Calculations on orthorhombic Zr3N2O3 (Cmcm) with PBEsol yield a longest Zr bond length in the first coordination shell of 2.308 angstrom.

In the lab, GaN (F-43m) shows a band gap of 3.24 eV (zincblende, 300 K, direct). With GW (G0W0 from PBE), we obtain for zinc-blende GaN a computed band gap Eg of 2.46 eV.

Calculations on tetragonal Al8Pd4Th (I4/mmm) with r2SCAN yield a bulk modulus of 136 GPa.

Calculations on monoclinic Sn2In3Ag3 (Pm) with MACE-MPA-0 (machine-learned potential) yield a softest optical mode frequency at q = 0 (negative if unstable) of 34.49 cm^-1.

Calculations on cubic ZrS2 (Fm-3m) with PBE yield an atomic volume of 20.5 Å³ per atom.

With optB88-vdW, we obtain for tetragonal ZrHfO4 (P-4m2) (+1.6% uniaxial strain along [001], other dimensions held) a computed Eg (direct) of 4.324 eV.

Calculations on monoclinic Sn3Ge3N8 (Pm) with PET-OMAD-S (machine-learned potential) yield a softest optical mode frequency at q = 0 (negative if unstable) of -54.34 cm^-1.

With PET-OMat-S (machine-learned potential), we obtain for L21 InCu2La (-4.5% uniaxial strain along [111], other dimensions held) a strain energy Es of 15.14 meV per atom and a σ (uniaxial, tension positive) of -5.984 GPa.

With r2SCAN, we obtain for orthorhombic Ga6InAlSb6As2 (Imm2) (-2.4% uniaxial strain along [010]) an a of 8.620 angstrom, a cell length b of 8.403 angstrom, a c-axis lattice parameter of 12.31 angstrom, a theoretical density of 5.367 g/cm^3, a mean nearest-neighbour distance of 2.582 angstrom and a shortest Sb–X distance (X in the first shell) of 2.617 angstrom.

Calculations on trigonal AlIn2P2As (P3m1) with HSE06 yield a computed band gap Eg of 1.39 eV.

With PBEsol, we obtain for wurtzite BP (P63mc) a softest optical mode frequency at q = 0 (negative if unstable) of 209.6 cm^-1.

Calculations on tetragonal Pd2Fe3 (P4/mmm) with PBE yield a magnetic moment of 1.83 Bohr magnetons per atom.

With PBE, we obtain for orthorhombic Fe3Mo3Ge2 (Pmmm) (-1.5% uniaxial strain along [100]) an electronic DOS in a window of about ±0.2 eV centered on the Fermi energy of 0.845 states/eV per atom, a spin polarisation of the electronic states near the Fermi level of -31.54 %, a highest spin moment of any atom of 2.324 Bohr magnetons, a strain energy Es of 0.628 meV per atom and a σ (uniaxial, tension positive) of -1.082 GPa.

Calculations on orthorhombic Pb4Pt (Ccce) with MACE-MPA-0 (machine-learned potential) yield a softest optical mode frequency at q = 0 (negative if unstable) of 29.69 cm^-1.

Calculations on tetragonal Cu2NiCoTi4 (P4mm) (+2.4% biaxial strain in the (110) plane) with r2SCAN yield a magnetic moment of 0.17 Bohr magnetons per atom.

Calculations on monoclinic GeZr2O6 (C2) with PBE yield an atomic volume of 21.4 Å³ per atom.

With PBE, we obtain for rhombohedral InGaO3 (R3c) (+3% biaxial strain in the (0001) plane, other dimensions held) an electron effective mass m* of 0.13 m0.

Calculations on Ga2TeSe (R3m) with PBE+D3(BJ) yield a formation enthalpy of -0.41 eV atom⁻¹.

With PBEsol, we obtain for trigonal SrLi2SiO4 (P3121) (+1.12% shear strain between [11-20] and [1-100]) a strain energy Es of 0.246 meV per atom and a shear stress component of 0.623 GPa.

Calculations on tetragonal MgLiRbF4 (P4/mmm) with SevenNet-l3i5+D3(BJ) (machine-learned potential) yield an atomic volume of 15.2 Å³ per atom.

With PET-OMat-S (machine-learned potential), we obtain for ScGaO3 (C2/m) (+1.2% biaxial strain in the (010) plane) a strain energy Es of 2.995 meV per atom and an average in-plane stress (σxx + σyy)/2 (tensile > 0) of 3.259 GPa.

Calculations on orthorhombic GaFeY (Pnma) with PBE yield an a of 7.126 angstrom, a cell length b of 4.306 angstrom and a c-axis lattice parameter of 7.340 angstrom.

When SiC (24-layer polytype, R3m) is measured, the volume is 10.37 Å³/atom (diffraction). Calculations on SiC (P63/mmc) with r2SCAN yield an atomic volume of 8.3 Å³ per atom.

With PBEsol, we obtain for hexagonal close-packed Zr an electronic DOS in a window of about ±0.2 eV centered on the Fermi energy of 1.021 states/eV per atom and a ⟨vF⟩ of 3.343 10⁵ m/s.

With PBEsol, we obtain for NiAs-type MoN (+1.5% uniaxial strain along [0001]) an average Poisson strain of -0.397 %.

With MACE-MPA-0 (machine-learned potential), we obtain for cubic HgCu3C (Pm-3m) (-2.4% biaxial strain in the (001) plane) an atomic volume of 12.5 Å³ per atom.

Calculations on monoclinic Hf3SiO8 (C2/m) (+2% biaxial strain in the (010) plane, other dimensions held) with PBE (remark: doubtful) yield a strain energy Es of 11.53 meV per atom.

Experimentally, TaC (Fm-3m) has a shear modulus of 220 GPa (B1, 300 K), a Young's modulus of 560 GPa, a C11 of 550 GPa (B1, single crystal, neutron data) and a C12 of 150 GPa (B1, single crystal, neutron data). Calculations on rock-salt TaC (Fm-3m) with PBE yield an electronic DOS in a window of about ±0.2 eV centered on the Fermi energy of 0.319 states/eV per atom, a ⟨vF⟩ of 9.505 10⁵ m/s, a G_VRH of 218.7 GPa, a Hill Young's modulus EH of 536.4 GPa, an elastic stiffness constant C11 of 725.9 GPa and an elastic stiffness constant C12 of 127.6 GPa.

Experiment gives unstrained GaSe (P63/mmc) a volume of 24.24 Å³/atom (diffraction). With r2SCAN+D4, we obtain for gamma-GaSe (+1.5% biaxial strain in the (0001) plane) an atomic volume of 25.2 Å³ per atom.

Calculations on monoclinic Na2H3CO4F (P21/m) (-2% biaxial strain in the (010) plane) with mBJ (remark: doubtful) yield a hole effective mass mh* harmonically averaged over directions of 8.059 m0.

With PBE, we obtain for layered perovskite MoSr2O4 (I4/mmm) (+1.6% biaxial strain in the (100) plane, other dimensions held) an electronic DOS in a window of about ±0.2 eV centered on the Fermi energy of 0.365 states/eV per atom.

Calculations on rhombohedral AgHV2O6 (R3) with PBEsol yield a formation enthalpy of -1.69 eV atom⁻¹.